First-principles data

SOGGA predicts that Si substituting for P in FePSe (space group P21/c) (1 in 12) has a calculated electronic gap between occupied and empty levels of 0.000 eV.
MS2 predicts that MoVPtWSe8 (space group No. 3) (remark: doubtful: it includes the strain energy of another functional's geometry) has a formation enthalpy of -0.45 eV atom⁻¹.
DFT-PBEsol predicts that Y2BiSbO8 (space group No. 65) has a harmonic average of the effective mass of holes over crystal directions of 1.958 m0, an arithmetic mean of the Voigt and Reuss shear moduli of 68.07 GPa, a Young's modulus (Voigt–Reuss–Hill average) of 178.1 GPa, a Hill-averaged Poisson ratio of 0.308 and a longitudinal wave speed c_L in a polycrystal of 6.199 km s⁻¹.
MGGAC gives a (111)-oriented film of MoO2 (ca. 8 Å thick) a maximum local spin moment of 1.821 μ_B.
r²SCAN-L predicts that a Fe substitutional on Ir (Fe_{Ir}) (5-fold site) in Ir5Ge7 (space group No. 107) (sublattice concentration 1/15) (remark: doubtful: it includes the strain energy of another functional's geometry) has an energy of substitution of 0.94 eV.
hybrid DFT (HSE06) predicts that Pd3MnS4 (space group No. 84) has a magnetization M of 0.61 μ_B/atom.
hybrid DFT (HSE06) predicts that a C substitutional on P (C_{P}) (site 3 of 3) in InAl3P3As (space group No. 25) (sublattice concentration 1/12) has a calculated largest E_g near the Fermi energy of 1.783 eV and a calculated electronic gap between occupied and empty levels of 0.000 eV.
DFT-PBEsol gives a neutral missing Pd atom (v_{Pd}) (site 1 of 3) in LaPd6Cu6 (space group No. 12) (periodic cell with 26 atoms) a N(E) within ~0.4 eV of E_F of 0.355 states/eV per atom.
DFT (r2SCAN) gives the (101) surface of MoPt3Cu2 (space group P4/mmm) (5.3 Å film) a surface energy per unit area of 1.98 J m⁻².
HSE06+D3 predicts that Bi6Se2S4Te3 (space group No. 8) has an average distance between Se and its 3 nearest neighbours of 2.847 Å and an average distance between S and its 3 nearest neighbours of 2.737 Å.
rev-vdW-DF2 predicts that a Sr substitutional on Ba (Sr_{Ba}) (site 2 of 2) in Ba3Sc2BiO9 (space group No. 164) (sublattice concentration 1/6) (remark: doubtful: it includes the strain energy of another functional's geometry) has an energy of substitution of 0.27 eV.
r²SCAN+SOC gives a neutral Pb vacancy (site 1 of 3) in Pb3Cd3S4Se2 (space group Cm) (36-atom cell) a calculated largest E_g near the Fermi energy of 1.086 eV and a calculated electronic gap between occupied and empty levels of 0.000 eV.
hybrid DFT (HSE06) predicts that neutral interstitial O (O_{i}) in SrMnAsO6 (space group No. 149) (27-atom supercell, elemental reference states) (remark: doubtful: it includes the strain energy of another functional's geometry) has a formation energy of -0.32 eV.
DFT (r2SCAN) predicts that the (100) surface of EuCuGa3 (space group I4mm) (8.4 Å film) (remark: not the ground state) has a maximum local spin moment of 6.922 μ_B.
hybrid DFT (HSE06) gives the (100) face of Pd3Sn (space group No. 139) (slab thickness = 8.1 Å) a N(E) within ~0.2 eV of E_F of 0.332 states/eV per atom.
hybrid DFT (HSE06) predicts that BaSrBiAt (space group No. 160) has a conduction-band effective mass of 0.16 m0.
DFT-PBEsol predicts that the (100) face of ScFeSi (space group No. 139) (slab thickness = 3.8 Å) has a surface energy per unit area of 2.26 J m⁻².
BLYP predicts that the (010) face of LaNi2Zn5 (space group No. 71) (slab thickness = 3.6 Å) has a N(E) within ~0.2 eV of E_F of 0.356 states/eV per atom.
DFT (r2SCAN) gives LaTi2Rh2 (space group I4/mmm) a lattice parameter along the a axis of 4.301 Å and a lattice parameter c of 10.78 Å.
r²SCAN+D3(BJ) predicts that a 2D form of VOCl (space group No. 59) (thickness of 2 layers) has a calculated energy gap of 0.19 eV. When VOCl (Pmmn) is measured, the optical gap is 2.1 eV (roughly, at an unstated temperature, by optical absorption, on thin flakes).
SOGGA predicts that Ti4Co4Cu4Ga2AlIn (space group I-42m) has a N(E) within ~0.4 eV of E_F of 0.773 states/eV per atom and an energy of mixing ΔE_mix (reference states: Ti2Co2Cu2GaAl and Ti2Co2Cu2GaIn, both in space group P-4m2) of -2.338 meV per atom.
RPA@r²SCAN predicts that KNaO (space group Cmmm) has an energy of mixing ΔE_mix (reference states: K2O and Na2O, both in space group P42/mnm) of 15.92 meV per atom.
r²SCAN+rVV10 gives neutral interstitial Se (Se_{i}) in TiMo3Se5Te3 (space group No. 1) (periodic cell with 24 atoms) a largest displacement magnitude among host-lattice atoms of 2.630 Å.
DFT (r2SCAN) predicts that Y5MoWS12 (space group No. 5) has an average distance between Mo and its 6 nearest neighbours of 2.435 Å and an average distance between W and its 6 nearest neighbours of 2.409 Å.